First-principles data

Q: What does PBE0@PBE give for the ordered In₀.₅Al₀.₅N(112̄0) surface (P3m1, No. 156) (8.2 Å thin film)?
A: The theoretical band gap is 2.8 eV.
When In0.5Al0.5N (alloy, wurtzite, P63mc) is measured, the optical gap is 2.56 eV (film, sputtered on sapphire, degenerate n-type 10^20-10^21 cm-3, Burstein-Moss shifted).

Task: estimate the DFT (PBE) result for C_N (site 4 of 4) in MgZnSi₂N₄ (P2₁, No. 4) (12.5% C substitution).
Answer: lattice constant a 5.301 Å, lattice constant b 5.142 Å, lattice constant c 6.418 Å, mean distance from the doped site to its 2 nearest neighbours 1.825 Å and change in volume per atom 2.171 %

Task: estimate the DFT (PBEsol) result for the β-SnF₂(001) surface (16.5 Å thin film) (remark: doubtful: the cells may differ in a second way, such as a distortion that only some of them made, so their differences needn't come from the stated change).
Answer: surface energy 0.2 J/m²

Task: estimate the PBE+D3(BJ) result for the (10-10) surface of MgZnO2 (R-3m) (4.4 Å film) (remark: doubtful: it includes the strain energy of another functional's geometry).
Answer: surface energy 2.2 J/m²

Q: What does DFT (PBE) give for a (100)-oriented film of ordered W₀.₅Mo₀.₅Si₂ (~8 Å thick ({001} of the parent tetragonal lattice))?
A: The work function is 4.5 eV.

Q: What does r2SCAN+D3(BJ)-ATM give for a nanosheet of NbSe₂ (P6₃/mmc, No. 194) (1-layer)?
A: The theoretical band gap is 0.0 eV.
Experiment gives bulk NbSe2 (P63/mmc) a band gap of 0 eV (a metal, no gap).

Task: estimate the DFT-LDA result for Bi_Sn (site 1 of 2) in K₂SnGeSb₂ (P3m1, No. 156) (sublattice concentration 1/8) (remark: doubtful: it includes the strain energy of another functional's geometry).
Answer: substitution energy 0.6 eV

Q: What does DFT (PBE) give for neutral v_W (site 1 of 2) in ordered W₀.₇₅Mo₀.₂₅Si₂ (Pmmm, No. 47) (24-site supercell) (remark: doubtful: the average over energy may be far from the value at the Fermi level itself, and can even change the other way)?
A: The density of states within about 0.4 eV of the Fermi level is 0.160 states/eV per atom.

Q: What does DFT (PBE) give for the TiWO₅(100) surface (Pmn2₁, No. 31) (3.8 Å thin film)?
A: The electron affinity is 4.3 eV.

Q: What does PBE+D3(BJ) give for a neutral Sn vacancy (next to 3 S and 3 Se) in SnSSe (P3m1) (36-atom cell)?
A: The mean outward shift of the defect site's first shell of neighbours is -0.061 Å and the largest shift of a host atom is 0.375 Å.

Task: estimate the DFT (PBEsol) result for Pb_Ga in GaAlAsBi (R3m, No. 160) (sublattice concentration 1/7).
Answer: lattice constant a 4.263 Å, lattice constant c 21.19 Å, mean distance from the doped site to its 4 nearest neighbours 2.883 Å and change in volume per atom 2.526 %

Q: What does DFT (PBEsol) give for neutral Hᵢ in rock-salt VC (carbon-rich, 32 atoms/cell)?
A: The formation energy is 1.5 eV.

Q: What does DFT (PBE) give for a (112̄0)-oriented film of PtCu (slab thickness ca. 10 Å, Miller indices {110} in the underlying cubic lattice, Ag substitution at the outermost Cu positions)?
A: The density of states within about 0.2 eV of the Fermi level is 0.623 states/eV per atom.

Task: estimate the DFT (PBEsol) result for the half-Heusler ScPdSb(110) surface (F4̄3m, No. 216) (8.9 Å thin film).
Answer: electron affinity 3.8 eV

Q: What does DFT (PBE) give for CoPt2Si6 (Immm)?
A: The volume is 15 Å³ per atom.

Q: What does DFT (PBEsol) give for the ordered PbSe₀.₅Te₀.₅(112̄0) surface (R3̄m, No. 166) (6.7 Å thin film)?
A: The work function is 4.5 eV.